Calculated properties

Hf3Pt [P63/mmc], at 5 GPa by optB88-vdW → calculated energy gap 0.00 eV
TiW [Cmmm], -1.5% uniaxial strain along [010] by DFT (r2SCAN) → V/N 16.0 Å3/atom
MnCoS [F-43m] by RPBE → average DOS within approximately ±0.2 eV of the Fermi level 0.650 states/eV per atom, average vF 2.381 10⁵ m/s, degree of spin polarisation around EF 99.64 %, max. atomic spin moment ms 3.291 μB
Ti2Sn [P63/mmc] by DFT (PBEsol) → V/N 17.7 Å3/atom [experiment: volume = 17.81 Å³/atom (diffraction)]
molybdenum trisulfide (MoS3), two-dimensional crystal, +0.5% biaxial strain in its plane by DFT (PBEsol) → valence band maximum below the vacuum level 6.10 eV
zinc (Zn) [R-3m] by DFT (PBE) → D_calc 6.964 g/cm3, nearest-neighbor distance averaged over all atoms 2.657 Å, unit cell dimension a 4.274 Å, length of lattice vector c 2.957 Å, Zn-site bond length averaged over the 6 nearest neighbours 2.657 Å [experiment: Zn (hcp, P63/mmc): density = 7133 kg/m³ (298 K)]
chalcopyrite AgInS2 [I-42d], +3% biaxial strain in the (110) plane, other dimensions held by DFT (PBEsol) (remark: doubtful: the gap is so narrow that the bands may be inverted) → hole effective mass (harmonic mean over directions) 0.147 m_0
ZrNbC2 [R-3m] by PET-OMAD-S (machine-learned potential) (remark: without LO-TO splitting) → highest Γ-point phonon frequency 667 cm-1